{"compound": "HfTiSe2Te2", "system": "sheet", "method": "PBE", "lattice constant a [Å]": 3.731, "lattice constant b [Å]": 6.514, "mean distance to the nearest neighbour [Å]": 2.680, "height between the outermost atoms [Å]": 3.719}
{"compound": "ordered Zr₀.₁₂₅Ti₀.₈₇₅Si", "space_group": "Amm2, no. 38", "system": "(100) biaxial strain, ε = -2.4%", "method": "PBEsol", "lattice constant a [Å]": 3.725, "lattice constant b [Å]": 14.60, "lattice constant c [Å]": 8.462, "density [g/cm³]": 4.699, "mean distance to the nearest neighbour [Å]": 2.591, "shortest distance from Si to its first shell of neighbours [Å]": 2.535}
{"compound": "DyVC₄", "space_group": "Pbam, no. 55", "method": "PBE", "lattice constant a [Å]": 7.492, "lattice constant b [Å]": 10.07, "lattice constant c [Å]": 3.015}
{"compound": "B1 KBr", "method": "PBE", "lattice constant a [Å]": 6.709, "density [g/cm³]": 2.618, "mean distance to the nearest neighbour [Å]": 3.354, "measured": "a = 6.59 Å (298 K), density 2.75 g/cm³ (cubic, specific gravity)"}
{"compound": "Ba₂TiSnO₆", "space_group": "P4/mmm, no. 123", "system": "under 12 GPa", "method": "PBE", "lattice constant a [Å]": 4.012, "lattice constant c [Å]": 7.989, "density [g/cm³]": 6.938, "mean distance to the nearest neighbour [Å]": 2.138, "shortest distance from Sn to its first shell of neighbours [Å]": 2.006, "longest distance from Sn to its first shell of neighbours [Å]": 2.070}
{"compound": "ordered Ge₀.₈₇₅Sn₀.₁₂₅", "space_group": "P3m1, no. 156", "system": "(0001) biaxial strain, ε = +2%", "method": "PBEsol", "lattice constant a [Å]": 4.169, "lattice constant c [Å]": 13.34, "density [g/cm³]": 5.187, "mean distance to the nearest neighbour [Å]": 2.500, "shortest distance from Ge to its first shell of neighbours [Å]": 2.465, "longest distance from Ge to its first shell of neighbours [Å]": 2.638}
{"compound": "Ti₂NbWCo₈", "space_group": "Pmm2, no. 25", "method": "PBEsol", "lattice constant a [Å]": 4.642, "lattice constant b [Å]": 4.642, "lattice constant c [Å]": 6.571, "density [g/cm³]": 9.897, "mean distance to the nearest neighbour [Å]": 2.435, "shortest distance from W to its first shell of neighbours [Å]": 2.680}
{"compound": "Ta₂NbW₃", "space_group": "Cmmm, no. 65", "system": "(001) biaxial strain, ε = -1%", "method": "r2SCAN", "lattice constant a [Å]": 3.193, "lattice constant b [Å]": 4.552, "lattice constant c [Å]": 13.78, "density [g/cm³]": 16.68, "mean distance to the nearest neighbour [Å]": 2.780, "shortest distance from Ta to its first shell of neighbours [Å]": 2.780}
{"compound": "Mn2PtNi5", "space_group": "Pmmm", "method": "PBEsol", "lattice constant a [Å]": 3.576, "lattice constant b [Å]": 3.590, "lattice constant c [Å]": 7.127, "density [g/cm³]": 10.86, "mean distance to the nearest neighbour [Å]": 2.489, "shortest distance from Pt to its first shell of neighbours [Å]": 2.533}
{"compound": "La2Ti2O7", "space_group": "Cmc21", "method": "PBEsol", "lattice constant a [Å]": 3.895, "lattice constant b [Å]": 25.43, "lattice constant c [Å]": 5.524, "density [g/cm³]": 5.894, "mean distance to the nearest neighbour [Å]": 1.973, "measured": "La2Ti2O7 (monoclinic layered perovskite, P21): density 5.78 g/cm³ (theoretical density from unit cell)"}
{"compound": "Ba3N", "space_group": "P63/mcm", "system": "-1% uniaxial strain along [0001]", "method": "PBE", "lattice constant a [Å]": 7.713, "lattice constant c [Å]": 6.986, "density [g/cm³]": 3.931, "mean distance to the nearest neighbour [Å]": 2.729, "shortest distance from Ba to its first shell of neighbours [Å]": 2.729, "longest distance from Ba to its first shell of neighbours [Å]": 2.729, "measured": "unstrained Ba3N (P63/mcm): a = 7.642, c = 7.05 Å (experimental cell)"}
{"compound": "Al3P2As", "space_group": "P3m1", "method": "PBEsol", "lattice constant a [Å]": 3.917, "lattice constant c [Å]": 9.595, "density [g/cm³]": 2.836, "mean distance to the nearest neighbour [Å]": 2.382, "shortest distance from As to its first shell of neighbours [Å]": 2.425, "longest distance from As to its first shell of neighbours [Å]": 2.454}
{"compound": "TaNb4VN6", "space_group": "P4/mmm", "method": "PBEsol", "lattice constant a [Å]": 3.068, "lattice constant c [Å]": 13.03, "density [g/cm³]": 9.306, "mean distance to the nearest neighbour [Å]": 2.125, "shortest distance from Nb to its first shell of neighbours [Å]": 2.106, "longest distance from Nb to its first shell of neighbours [Å]": 2.274}
{"compound": "HfPtSe₄", "space_group": "P2/m, no. 10", "system": "(100) biaxial strain, ε = +2%", "method": "PBE+D3(BJ)", "lattice constant a [Å]": 5.775, "lattice constant b [Å]": 3.816, "lattice constant c [Å]": 6.222, "density [g/cm³]": 8.357, "mean distance to the nearest neighbour [Å]": 2.582, "shortest distance from Se to its first shell of neighbours [Å]": 2.555}
{"compound": "ScInAlGaO₆", "space_group": "R3, no. 146", "system": "(0001) biaxial strain, ε = -2.25%", "method": "PBEsol", "lattice constant a [Å]": 5.008, "lattice constant c [Å]": 14.19, "density [g/cm³]": 5.697, "mean distance to the nearest neighbour [Å]": 1.930, "shortest distance from Ga to its first shell of neighbours [Å]": 1.935, "longest distance from Ga to its first shell of neighbours [Å]": 2.044}
{"compound": "4H-SiC", "space_group": "P6₃mc, no. 186", "system": "under 9 GPa", "method": "PBEsol", "lattice constant a [Å]": 3.040, "lattice constant c [Å]": 9.949, "density [g/cm³]": 3.345, "mean distance to the nearest neighbour [Å]": 1.861, "shortest distance from C to its first shell of neighbours [Å]": 1.860, "longest distance from C to its first shell of neighbours [Å]": 1.870, "measured": "SiC (4-layer polytype, P63mc) at ambient pressure: density 3.19 g/cm³ (ceramic, sintered, mixed 4H/6H, powder with 0.22 wt% O); SiC (4H, P63mc) at ambient pressure: a = 3.08 Å (may contain about 1 at% Al, X-ray diffraction)"}
{"compound": "CaAu₅", "space_group": "F4̄3m, no. 216", "system": "(111) biaxial strain, ε = -3%", "method": "PBEsol", "lattice constant a [Å]": 7.648, "density [g/cm³]": 15.25, "mean distance to the nearest neighbour [Å]": 2.817, "shortest distance from Au to its first shell of neighbours [Å]": 2.643, "longest distance from Au to its first shell of neighbours [Å]": 3.438, "strain normal to the (111) plane [%]": 3.091, "measured": "unstrained CaAu5 (C15b, F-43m): a = 7.747 Å"}
{"compound": "tetragonal ZrO₂", "system": "[001] axis strained uniaxially by +1%", "method": "PBEsol", "lattice constant a [Å]": 3.581, "lattice constant c [Å]": 5.230, "density [g/cm³]": 6.101, "mean distance to the nearest neighbour [Å]": 2.070, "shortest distance from Zr to its first shell of neighbours [Å]": 2.070, "longest distance from Zr to its first shell of neighbours [Å]": 2.070, "measured": "unstrained ZrO2 (tetragonal, P42/nmc): a = 5.11 Å (face-centred fluorite-type cell), density 6.1 g/cm³ (high-temperature form)"}
{"compound": "PbLaScO₄", "space_group": "I4mm, no. 107", "system": "[001] axis strained uniaxially by -1.5%", "method": "PBEsol", "lattice constant a [Å]": 3.940, "lattice constant c [Å]": 13.09, "density [g/cm³]": 7.435, "mean distance to the nearest neighbour [Å]": 2.135, "shortest distance from Pb to its first shell of neighbours [Å]": 2.155, "longest distance from Pb to its first shell of neighbours [Å]": 2.155}
{"compound": "In7As6Sb", "space_group": "R3m", "method": "PBEsol", "lattice constant a [Å]": 4.349, "lattice constant c [Å]": 74.59, "density [g/cm³]": 5.607, "mean distance to the nearest neighbour [Å]": 2.645}
{"compound": "K₃CoNi₂F₉", "space_group": "C2/m, no. 12", "method": "PBE+U", "lattice constant a [Å]": 5.780, "lattice constant b [Å]": 5.781, "lattice constant c [Å]": 12.25, "β of the conventional cell [°]": 90.00}
{"compound": "HgSiN₂", "space_group": "P6̄m2, no. 187", "method": "PBE+D3(BJ)", "lattice constant a [Å]": 3.430, "lattice constant c [Å]": 5.732, "density [g/cm³]": 7.300, "mean distance to the nearest neighbour [Å]": 1.980}
{"compound": "WReSeTe₃", "space_group": "P3m1, no. 156", "method": "PBE+D3(BJ)", "lattice constant a [Å]": 3.417, "lattice constant c [Å]": 13.48, "density [g/cm³]": 10.14, "mean distance to the nearest neighbour [Å]": 2.655}
{"compound": "Sc₂Nb₂AuCu", "space_group": "Cm, no. 8", "method": "PBEsol", "lattice constant a [Å]": 11.13, "lattice constant b [Å]": 3.008, "lattice constant c [Å]": 6.531, "density [g/cm³]": 8.371, "mean distance to the nearest neighbour [Å]": 2.712, "β of the conventional cell [°]": 103.3}